cubic UNi₂In in Fm-3m, +3.6% biaxial strain parallel to (001) / DFT (LDA) / V/N 16.5 Å3/atom
hexagonal BaAlBO₃F₂ in P6₃/m / LMBJ / conduction-band effective mass 1.33 m_0
rhombohedral Sb₃AsBi₁₂ in R3m / DFT (LDA) (remark: doubtful) / DOS within ~0.4 eV of EF 0.207 states/eV per atom
Au3Mg in I4/mmm, +1% uniaxial strain along [001] / OFR2 / V/N 17.0 Å3/atom [measured: unstrained Au3Mg (Cmcm): volume = 16.92 Å³/atom (diffraction)]